Simulation summary

We ran TASK on GaB2N2P [P3m1] (under 15 GPa) and found that its reciprocal of the direction-averaged inverse hole effective mass is 0.316 m_0.
We ran PBEsol+U on CdZnSe2 [P-4m2] and found that its m_e* is 0.08 m_0.
We ran PBEsol+U on Pb2ZrTiO6 [Pmm2] and found that its theoretical bandgap is 2.35 eV.
We ran PET-MAD-S 1.6 (machine-learned potential) on ZrTiSi4 [C2/m] ((100) in-plane biaxial strain of +0.8%) and found that its strain energy per atom is 1.723 meV/atom and its mean biaxial stress (tension positive) is 2.198 GPa.
We ran DFT-LDA on GeSi2O6 [C2] (uniaxially strained by +0.5% along [010]) and found that its atomic volume is 12.1 Å^3/atom.
We ran HSE06@PBE on Ga4Se3S [P3m1] and found that its theoretical minimum vertical band gap is 1.868 eV.
We ran rigid-ion Morse (force field) on Mg4GeSiO8 [F-43m] and found that its bulk elastic modulus is 174 GPa.
When Pt2Ir2SiGe3 [Pm] is calculated with PET-OMat-S (machine-learned potential), the bulk elastic modulus is 166 GPa.
When gallium niobate (GaNbO4) [C2/m] ((010) in-plane biaxial strain of +0.75%) is calculated with DFT (PBEsol), the strain energy per atom is 1.148 meV/atom and the mean biaxial stress (tension positive) is 2.232 GPa.
When Sc3YIn2Ga3N9 [P31m] is calculated with DFT (PBEsol), the ΔE_f is -0.89 eV atom⁻¹.
When Li2TaNbO6 [R-3] ((0001) in-plane biaxial strain of +1.2%) is calculated with PBEsol0, the theoretical minimum vertical band gap is 5.069 eV.
We ran PET-OMat-S (machine-learned potential) on ScPb2SbO6 [P4/mmm] (P4/mmm order with 33% unlike pairs) and found that its atomic volume is 13.8 Å^3/atom.
When titanium monocarbide (TiC) [P6_3mc] is calculated with DFT (PBE), the atomic volume is 11.9 Å^3/atom. Experiment gives TiC (Fm-3m) a volume of 10.13 Å³/atom (diffraction).
When HgCdSeTe [Pmm2] (cell parameters taken from HgZnSeTe) is calculated with PET-OMat-S (machine-learned potential) (remark: without LO-TO splitting), the highest phonon wavenumber at q = 0 (without LO–TO splitting) is 195 1/cm.
When CsLiS [P6_3/mmc] is calculated with DFT (PBEsol), the lowest ω_opt(Γ) (< 0 if imaginary) is 43.86 1/cm, the average electronic part of the relative permittivity is 4.038, the mean long-wavelength refractive index is 2.009 and the linear birefringence (e-ray index minus o-ray index) is 0.139.
We ran DFT (PBEsol) on rutile titania ((001) in-plane biaxial strain of +1.5%) and found that its atomic volume is 10.5 Å^3/atom. Experimentally, unstrained TiO2 (P42/mnm) has a volume of 10.41 Å³/atom (diffraction).